First-principles data

compound	space group	system	observed	functional	remark	result
YAl₂	No. 227	-	Debye temperature = 289 K (MgCu2 type, from Bloch-Grüneisen fit to resistivity, Bloch-Grüneisen resistivity fit)	DFT-PBE	-	Voigt-Reuss-Hill Poisson ratio ν_VRH 0.201; longitudinal acoustic velocity (polycrystalline average) 6.407 km/s; polycrystalline transverse sound velocity 3.920 km/s; θD from the mean sound velocity 472.1 K
B20 AuBe	-	-	-	DFT (LDA)	-	density of states N(E) averaged over approximately EF ± 0.2 eV 0.225 states/eV per atom
MgZn₅O₆	No. 156	-1% equibiaxial strain in (0001)	-	DFT-PBE	-	CBM effective mass 0.18 m_0
TaNb₅As₆	No. 187	-	-	PET-OMAD-S (machine-learned potential)	without LO-TO splitting	maximum zone-center phonon frequency (no LO-TO splitting) 279 cm^-1
Zr₂SiGe	No. 47	-	-	DFT-PBEsol	-	mean atomic volume 18 Å³/atom
cubic ZrO₂	No. 225	at a pressure of 8 GPa	-	PET-OMAD-S (machine-learned potential)	-	lowest zone-center optical phonon frequency (negative if imaginary) 272.5 cm^-1
Ce₂YLuO₆	No. 6	-	-	MACE-MPA-0 (machine-learned potential)	-	VRH shear modulus G 25.73 GPa; modulus of elasticity (Hill average) 72.04 GPa; Voigt-Reuss-Hill Poisson ratio ν_VRH 0.400; longitudinal acoustic velocity (polycrystalline average) 4.576 km/s; polycrystalline transverse sound velocity 1.868 km/s; θD from the mean sound velocity 258.7 K
Mn₂NiHgAl₄	No. 47	-	-	DFT-PBE	-	crystallographic density Dx 6.900 g/cm^3; ⟨dNN⟩ 2.617 Å; unit-cell edge length a 2.861 Å; b 5.652 Å; unit-cell edge length c 7.099 Å; mean distance d_avg of the 12 nearest atoms from the Hg site 2.827 Å
Cd₂Zn₂Se₂TeS	No. 143	-	-	PBE+D3(BJ)	-	hole conductivity effective mass (directional harmonic mean) 0.254 m_0
BaTiO3	Amm2	-	refractive index = 2.395 (orthorhombic, at 589 nm, least principal value); BaTiO3 (P4mm): electronic permittivity = 5.76 (approximate, square of visible refractive index 2.4)	DFT-PBEsol	-	lowest zone-center optical phonon frequency (negative if imaginary) -77.67 cm^-1; mean high-frequency relative permittivity 6.025; isotropically averaged refractive index n(λ → ∞) 2.455
MgZnSe2	P3m1	-	-	DFT-PBEsol	-	formation enthalpy -0.9 eV per atom
Hf₂TiRuN₄	No. 47	-	-	DFT-PBEsol	-	density of states N(E) averaged over approximately EF ± 0.2 eV 0.480 states/eV per atom
LuYO3	P3m1	+2% biaxial strain in the (0001) plane	-	PET-OMat-S (machine-learned potential)	-	mean atomic volume 13 Å³/atom
SrRuO₃	No. 140	-1.2% [100] uniaxial strain	SrRuO3 (Pnma): ordered moment = 1.4 μB (for Ru, at a low temperature, by neutron diffraction, on a powder)	AM05	-	density of states N(E) averaged over approximately EF ± 0.2 eV 0.592 states/eV per atom; spin polarisation of the electronic states near the Fermi level -15.53 %; maximum spin magnetic moment on a single atom 1.045 μB
GaAlNAs	No. 25	-	-	DFT-PBEsol	-	formation enthalpy -0.4 eV per atom
Pb₂SeTe	No. 166	-	PbSe0.5Te0.5 (alloy, Fm-3m): band gap = 0.3 eV (300 K, optical gap)	GLLB-SC	-	theoretical band gap 1.1 eV